Task: estimate the r2SCAN result for Li$_3$LaAs$_2$ in #164.
Answer: net magnetization 0.00 μ_B/atom

Q: What does r2SCAN give for Sc$_4$Hf$_3$Os$_9$ in #221?
A: The largest site-resolved magnetic moment is 0.62 Bohr magnetons, the volume magnetization μ$_{0M}$ is 0.00 T, the abs((N_↑ − N_↓)/(N_↑ + N_↓)) at E$_F$ is 0.0 % and the energetic preference for ferromagnetism over the lowest-lying alternative ordering is -27 meV per magnetic atom.

Task: estimate the PBE result for LaRh$_2$Ga$_3$ in #191.
Answer: density ρ 8.38 g/cm³, E$_{hull}$ (compound itself excluded from the hull) 45 meV/atom, E$_{coh}$ 4.63 eV atom⁻¹ and density of states at the Fermi level 0.85 per eV per atom

Task: estimate the PBE result for Y3Mg3MnGe2 in P-62m.
Answer: largest site-resolved magnetic moment 3.45 Bohr magnetons, volume magnetization μ$_{0M}$ 0.18 T, abs((N_↑ − N_↓)/(N_↑ + N_↓)) at E$_F$ 51 % and energetic preference for ferromagnetism over the lowest-lying alternative ordering 19 meV per magnetic atom

Q: What does r2SCAN+rVV10 give for W2SeS2Cl in Pmm2?
A: The formation energy is -0.43 eV atom⁻¹.

Task: estimate the r2SCAN result for NaLiBa$_2$H$_6$ in #123.
Answer: volume 13.9 Å^3/atom

Q: What does r2SCAN give for Y2CuGe2 in C2/m?
A: The density ρ is 6.36 g/cm³, the E$_{coh}$ is 4.78 eV atom⁻¹ and the density of states at the Fermi level is 0.423 per eV per atom.

Task: estimate the PBE result for CeTa$_2$Si$_2$N in #123.
Answer: density ρ 9.48 g/cm³, E$_{coh}$ 6.69 eV atom⁻¹ and density of states at the Fermi level 1.08 per eV per atom

As measured, NaFeO2 (phase not stated) has a density of 4.05 g/cm³.
Q: What does r2SCAN+U give for NaFeO2 in Pmc21?
A: The density ρ is 3.42 g/cm³ and the E$_{hull}$ (compound itself excluded from the hull) is 28 meV/atom.

In experiments on Na3VO4 (cubic), the density is 2.722 g/cm³.
Q: What does r2SCAN give for Na$_3$VO$_4$ in #218?
A: The density ρ is 2.77 g/cm³ and the E$_{coh}$ is 4.70 eV atom⁻¹.

When SrPbO3 (Pnma) is measured, the band gap is 1.76 eV (optical).
Task: estimate the HSE06 result for orthorhombic SrPbO3 in Pnma.
Answer: calculated E$_g$ (direct) 1.38 eV and calculated electronic band gap E$_g$ with SOC included 1.36 eV

Q: What does r2SCAN give for Nb7N12 in P-6?
A: The formation energy is -0.85 eV atom⁻¹.

Measurements on CuSiO3 (dehydrated dioptase, R-3) find a band gap of 3.52 eV (powder, 300 K, UV-VIS reflectance).
Q: What does HSE06 give for CuSiO3 in Pmma?
A: The calculated E$_g$ (direct) is 4.76 eV.

Q: What does HSE06 give for DyGaO3 in Pnma (remark: 4f moments left out)?
A: The net magnetization is 0.00 μ_B/atom.

Q: What does r2SCAN give for Zr$_5$AgIn$_3$ in #193 (remark: the magnetic order is undecided)?
A: The net magnetization is 0.00 μ_B/atom.

Task: estimate the r2SCAN result for RbKSiF$_6$ in #216.
Answer: calculated E$_{gap}$ 8.39 eV